When K2SnGeSb2 (P3m1) (1 + 1 superlattice) is calculated with DFT (PBEsol), the θD from the mean sound velocity is 193.1 K.
When a sheet of WSSe (two layers, parallel, Se over W) is calculated with PBE+D3(BJ), the adhesion energy between the two layers is 0.536 J m⁻².
We ran DFT (PBE) on rutile titanium(IV) oxide (P4_2/mnm) and found that its atomic volume is 10.7 Å3/atom. Experimentally, it has a volume of 10.41 Å³/atom (diffraction).
We ran DFT (PBEsol) on omeiite (OsAs2) (Pnnm) and found that its reciprocal of the direction-averaged inverse hole effective mass is 1.175 mₑ and its max. Γ phonon freq. (computed cell) is 323.8 cm⁻¹.